- HfSi5C5Sn (P3m1, No. 156): PBE mean density of states in a window of roughly ±0.4 eV centred on E_F 0.155 states/eV per atom
- zeta phase FeZn13, applied [100]–[010] shear of +1.5%: PW91 mean density of states in a window of roughly ±0.4 eV centred on E_F 0.292 states/eV per atom, ΔE vs. the undeformed cell 0.732 meV atom⁻¹, stress in shear 1.180 GPa
- CuAlCr4S8 (F-43m, No. 216): PBEsol (remark: doubtful) mean density of states in a window of roughly ±0.4 eV centred on E_F 0.136 states/eV per atom, spin polarisation in the vicinity of the Fermi level 27.92 %
- ZrWSn2S8 (C2/m, No. 12), applied [010]–[001] shear of +1.12%: LDA mean density of states in a window of roughly ±0.4 eV centred on E_F 0.381 states/eV per atom, ΔE vs. the undeformed cell 0.145 meV atom⁻¹, stress in shear 0.189 GPa
- Pb3C2Ge (Cmc2_1, No. 36), at a pressure of 8 GPa: PBE mean density of states in a window of roughly ±0.4 eV centred on E_F 0.319 states/eV per atom
- C14 Laves phase TiFe2 (P63/mmc), +3.6% uniaxial strain along [0001], other dimensions held: r2SCAN (remark: doubtful) mean density of states in a window of roughly ±0.4 eV centred on E_F 0.645 states/eV per atom, spin polarisation in the vicinity of the Fermi level -13.32 %, maximum local spin moment 2.504 μ_B; vs expt.: TiFe2 (P63/mmc): ordered moment = 1.4 μB (for Fe, the largest, on the 6h site, at 4 K)
- Ti3ReS8 (P-6m2, No. 187): r²SCAN+rVV10 (remark: doubtful) mean density of states in a window of roughly ±0.4 eV centred on E_F 0.350 states/eV per atom, spin polarisation in the vicinity of the Fermi level 11.55 %
- PdNi7Ge4Si4 (Pm), +2.25% biaxial strain in the (001) plane: rVV10 mean density of states in a window of roughly ±0.4 eV centred on E_F 0.352 states/eV per atom